Task: estimate the DFT-LDA result for MoNb5N6 [P-6m2, No. 187] (-2% biaxial strain in the (0001) plane).
Answer: lattice constant a 2.876 Å, lattice constant c 16.58 Å, density 9.010 g/cm³, mean distance to the nearest neighbour 2.151 Å, shortest distance from N to its first shell of neighbours 2.127 Å and longest distance from N to its first shell of neighbours 2.181 Å

Task: estimate the DFT (PBE) result for Cd7Ge [P4/mmm, No. 123].
Answer: density of states within about 0.2 eV of the Fermi level 0.398 states/eV per atom

Task: estimate the PBE+D3(BJ) result for W2S3Se [P-3m1, No. 164].
Answer: energy of formation -0.84 eV/atom

Q: What does r2SCAN meta-GGA give for Pd3As [I-4, No. 82]?
A: The volume is 15.4 Å³/atom.

Task: estimate the r2SCAN meta-GGA result for TaNb3V2N6 [P3m1] (+1.5% biaxial strain in the (0001) plane).
Answer: calculated band gap 0.00 eV

Q: What does PBE+U give for Rb4VO4 [P-1]?
A: The lattice constant a is 6.821 Å, the lattice constant b is 6.826 Å and the lattice constant c is 9.869 Å.

Q: What does DFT (PBE) give for Pb3NaCs2I9 [P-3m1, No. 164] (remark: without LO-TO splitting)?
A: The top optical phonon is 120 cm-1.

Task: estimate the DFT (PBE) result for CeMgBiSb [P4/nmm].
Answer: energy of formation -0.59 eV/atom

Q: What does PBE+D3(BJ) give for Al4N3P [P-6m2] (remark: doubtful: the gap is so narrow that the bands may be inverted)?
A: The hole mass (harmonic mean over directions) is 0.105 m_e.

Q: What does HSE06@PBE give for PbSnBr4 [P2/m, No. 10] (+3.6% shear strain between [010] and [001])?
A: The calculated smallest direct gap is 2.873 eV.

Task: estimate the rVV10 result for SnSbBr [P3m1] (remark: doubtful: it relaxed to a cell whose proportions differ from the given one's by over 8%; without LO-TO splitting).
Answer: top optical phonon 157 cm-1

Q: What does rSCAN give for Al10W3NbTi2 [P4mm, No. 99] (remark: doubtful: it includes the strain energy of another functional's geometry)?
A: The energy of formation is -0.26 eV/atom.

Task: estimate the DFT (PBEsol) result for MgAs2O6 [P42/mnm, No. 136].
Answer: density 5.219 g/cm³, mean distance to the nearest neighbour 1.867 Å, lattice constant a 4.455 Å, lattice constant c 8.661 Å and mean distance from the As site to its 6 nearest neighbours 1.863 Å

Q: What does DFT (PBEsol) give for rutile-type CoF2?
A: The shear modulus (Hill average) is 33.24 GPa, the Young's modulus (Hill average) is 91.14 GPa, the largest spin moment on one atom is 2.470 μB, the Poisson's ratio (Hill average) is 0.371 and the longitudinal speed of sound in a polycrystal is 5.861 km/s.
As measured, it has a shear modulus of 37.71 GPa (rutile, 298 K, Hill average from single-crystal elastic constants, ultrasonic pulse), an ordered moment of 2.57 μB (for Co, at a low temperature), a Poisson's ratio of 0.347 (rutile, 298 K, Hill average from single-crystal elastic constants, ultrasonic pulse) and a longitudinal speed of sound of 5.44 km/s (rutile, polycrystal).

Q: What does LDA (VWN) give for B1 PbSe (started as rocksalt) (remark: doubtful: it includes the strain energy of another functional's geometry)?
A: The energy relative to the Cmcm structure is -44.98 meV/atom.

Q: What does DFT (PBE) give for Bi2VBa [I4/mmm, No. 139]?
A: The volume is 32.6 Å³/atom.